DFT results

- MoFeLaC2 (I-4m2): DFT-r2SCAN density 7.625 g/cc, average nearest-neighbour interatomic distance 2.272 Å, average distance from Fe to its 4 nearest neighbors 2.099 Å, average distance from Mo to its 4 nearest neighbors 2.099 Å
- ordered Pd3Te1.5Se0.5 (R3): DFT-r2SCAN density 8.761 g/cc, average nearest-neighbour interatomic distance 2.611 Å, a-axis length 6.722 Å, cell parameter along the c axis 15.99 Å, average distance from Te to its 6 nearest neighbors 2.674 Å, average distance from Se to its 6 nearest neighbors 2.591 Å
- B2 YTl: DFT-PBEsol density 9.329 g/cc, average nearest-neighbour interatomic distance 3.237 Å, a-axis length 3.737 Å, ⟨d⟩ from the Tl site to its 8 NNs 3.237 Å; vs observed: a = 3.751 Å (diffraction)
- CrC (Fm-3m): DFT-r2SCAN density 6.000 g/cc, average nearest-neighbour interatomic distance 2.069 Å, a-axis length 4.138 Å, ⟨d⟩ from the Cr site to its 6 NNs 2.069 Å; vs observed: a = 4.03 Å (NaCl type)
- Al5In2Sb7 (R3m): DFT-r2SCAN density 4.653 g/cc, average nearest-neighbour interatomic distance 2.692 Å, a-axis length 4.442 Å, cell parameter along the c axis 76.25 Å, ⟨d⟩ from the Sb site to its 4 NNs 2.722 Å
- Cu2InYO4 (R-3m), periodic 2/2 multilayer: DFT-r2SCAN density 5.617 g/cc, average nearest-neighbour interatomic distance 1.927 Å, a-axis length 3.430 Å, cell parameter along the c axis 68.74 Å, average distance from Y to its 6 nearest neighbors 2.253 Å, average distance from In to its 6 nearest neighbors 2.220 Å
- PtTi2S3Se3 (P3m1): r²SCAN+rVV10 density 5.537 g/cc, average nearest-neighbour interatomic distance 2.456 Å, a-axis length 3.532 Å, cell parameter along the c axis 17.32 Å, ⟨d⟩ from the Ti site to its 6 NNs 2.498 Å
- InCuSiTe4 (I-4): DFT-r2SCAN density 5.371 g/cc, average nearest-neighbour interatomic distance 2.585 Å, a-axis length 6.249 Å, cell parameter along the c axis 11.35 Å, ⟨d⟩ from the Te site to its 3 NNs 2.648 Å
- BaCaCdSe3 (Cmcm): DFT-r2SCAN density 5.016 g/cc, average nearest-neighbour interatomic distance 2.803 Å, a-axis length 4.365 Å, lattice constant b 14.43 Å, cell parameter along the c axis 11.07 Å, average distance from the Se site to its first coordination shell 2.901 Å
- ordered NbS1.5Se0.5 (Pm): r²SCAN+D3(BJ) density 4.964 g/cc, average nearest-neighbour interatomic distance 2.485 Å, a-axis length 5.835 Å, lattice constant b 3.366 Å, cell parameter along the c axis 6.443 Å, interaxial angle β in the conventional cell 107.4 degrees
- PSe2S3F (P1): rVV10 density 2.955 g/cc, average nearest-neighbour interatomic distance 2.024 Å, a-axis length 4.412 Å, lattice constant b 4.743 Å, cell parameter along the c axis 8.549 Å, average distance from the P site to its first coordination shell 1.663 Å
- PbSi3O8 (P2/m): DFT-r2SCAN density 6.335 g/cc, average nearest-neighbour interatomic distance 1.816 Å, a-axis length 4.319 Å, lattice constant b 2.826 Å, cell parameter along the c axis 9.008 Å, interaxial angle β in the conventional cell 90.09 degrees
- Ta2Lu4ScYO14 (C2/m): DFT-r2SCAN density 8.547 g/cc, average nearest-neighbour interatomic distance 2.063 Å, a-axis length 10.30 Å, lattice constant b 7.321 Å, cell parameter along the c axis 7.317 Å, interaxial angle β in the conventional cell 90.29 degrees
- In2SSeTe (Cm): DFT-r2SCAN density 4.928 g/cc, average nearest-neighbour interatomic distance 2.576 Å, a-axis length 13.63 Å, lattice constant b 4.187 Å, cell parameter along the c axis 6.047 Å, interaxial angle β in the conventional cell 113.9 degrees
- CoRu2Hf3 (P4/mmm): DFT-r2SCAN density 13.48 g/cc, average nearest-neighbour interatomic distance 2.761 Å, a-axis length 3.213 Å, cell parameter along the c axis 9.505 Å, ⟨d⟩ from the Co site to its 8 NNs 2.737 Å
- SnCa4N4 (P-1): DFT-r2SCAN density 3.719 g/cc, average nearest-neighbour interatomic distance 2.228 Å, a-axis length 6.079 Å, lattice constant b 6.089 Å, cell parameter along the c axis 9.159 Å, ⟨d⟩ from the Sn site to its 4 NNs 2.108 Å
- LiNa2As9 (C2/m): DFT-PBEsol density 4.760 g/cc, average nearest-neighbour interatomic distance 2.558 Å, a-axis length 5.950 Å, lattice constant b 17.07 Å, cell parameter along the c axis 5.791 Å, interaxial angle β in the conventional cell 120.4 degrees
- Sr2TaNbO7 (Cm): DFT-HSE06 density 4.760 g/cc, average nearest-neighbour interatomic distance 1.960 Å, a-axis length 6.853 Å, lattice constant b 10.31 Å, cell parameter along the c axis 5.662 Å, interaxial angle β in the conventional cell 101.9 degrees
- GaNi3Si2 (P6/mmm): DFT-r2SCAN density 6.467 g/cc, average nearest-neighbour interatomic distance 2.362 Å, a-axis length 4.888 Å, cell parameter along the c axis 3.747 Å, ⟨d⟩ from the Ga site to its 6 NNs 2.444 Å
- Pt3Nb (Pm-3m), (001) plane strained biaxially by -0.5%: DFT-r2SCAN density 18.02 g/cc, average nearest-neighbour interatomic distance 2.796 Å, distance from niobium to the closest atom in its first coordination shell 2.796 Å, first-shell Nb bond distance (max.) 2.811 Å, strain along the (001) plane normal 0.614 %
- SrMg2InZn (I4mm): DFT-r2SCAN density 4.039 g/cc, average nearest-neighbour interatomic distance 2.903 Å, a-axis length 4.568 Å, cell parameter along the c axis 12.47 Å, ⟨d⟩ from the Zn site to its 5 NNs 2.791 Å
- Pt2Au (Fd-3m): DFT-r2SCAN density 19.07 g/cc, average nearest-neighbour interatomic distance 2.775 Å, a-axis length 7.422 Å, ⟨d⟩ from the Pt site to its 6 NNs 2.624 Å
- ordered Sc0.4In0.2Al0.2Ga0.2N (Cm): DFT-r2SCAN density 5.777 g/cc, average nearest-neighbour interatomic distance 2.118 Å, a-axis length 10.23 Å, lattice constant b 3.132 Å, cell parameter along the c axis 7.661 Å, interaxial angle β in the conventional cell 119.6 degrees
- WHfLi2O6 (R-3): DFT-r2SCAN density 7.307 g/cc, average nearest-neighbour interatomic distance 1.945 Å, a-axis length 5.129 Å, cell parameter along the c axis 14.13 Å, ⟨d⟩ from the Li site to its 3 NNs 1.977 Å